Computed values

| Formula | Symmetry | System | Method | Remark | Result | measured |
|---|---|---|---|---|---|---|
| C6H12N2O8 | P-1 | at p = 2 GPa | vdW-DF-cx | - | computed bandgap 3.86 eV | - |
| Cd5SSeTe3 | R3m | (0001) in-plane biaxial strain of +1.5% | HSE | - | computed bandgap 1.06 eV | - |
| AgDySe2 | R-3m | - | HSE | doubtful: the run may have ended in a false, metastable or unconverged electronic or spin state | density of states within about 0.2 eV of the Fermi energy 0.713 states/eV per atom; spin polarization near the Fermi level -95.27 % | - |
| Pd2Pt3Co2 | C2/m | ferromagnetic (010) sheets with alternating magnetization | GGA-PBEsol | - | magnetic moment per atom 0.00 μ_B/atom | - |
| Ni5Co4FeMn2 | Pmm2 | (001) in-plane biaxial strain of -1.5% | MACE-MPA-0 (machine-learned potential) | - | elastic strain energy 4.006 meV per atom; avg. in-plane stress (+ = tension) -3.943 GPa | - |
| Co2PdNi2 | C2/m | - | GGA-PBEsol | - | V/N 11.3 A^3/atom | - |
| NiSe2 | P-3m1 | - | vdW-DF3-opt1 | - | V/N 17.5 A^3/atom | NiSe2 (Pa-3): volume = 17.67 Å³/atom (diffraction) |
| NiCo2HfSi5 | P3m1 | - | HSE | - | density of states within about 0.2 eV of the Fermi energy 0.258 states/eV per atom | - |
| Mo2ZrO8 | P-3m1 | ε_[11-20] = -2%, uniaxial | rev-vdW-DF2 | - | V/N 16.1 A^3/atom | unstrained Mo2ZrO8 (C2/c): volume = 13.00 Å³/atom (diffraction) |
| TiCu2Se2Te | Imm2 | - | HSE | - | computed smallest direct gap 1.342 eV | - |
| RuNiLaGe2 | P4/nmm | - | PET-OMat-S (machine-learned potential) | - | lowest zone-center optical phonon frequency (negative if imaginary) 76.89 cm-1 | - |
| V3TeSe5 | Cm | constrained to the Ta3TeSe5 lattice | rVV10 | - | magnetic moment per atom 0.36 μ_B/atom | - |
| Co5Ir2 | C2/m | - | PET-OMat-S (machine-learned potential) | without LO-TO splitting | highest-frequency Γ mode without LO–TO splitting 238 cm-1 | - |
| Ni2GeO4 | Fd-3m | at p = 7.5 GPa | DD-r²SCANH | - | computed bandgap 3.97 eV | - |
| AlNdSi2 | P-3m1 | (0001) biaxial strain, ε∥ = +2.4%, ε⊥ = 0 | MACE-MPA-0 (machine-learned potential) | - | elastic strain energy 12.72 meV per atom; avg. in-plane stress (+ = tension) 3.902 GPa | - |
| V2MnSrK2O8 | P-3m1 | - | PBEsol+DMFT | - | largest paramagnetic-state d-shell local moment at long times 4.801 μ_B; maximum instantaneous local moment of a d shell 4.822 μ_B | - |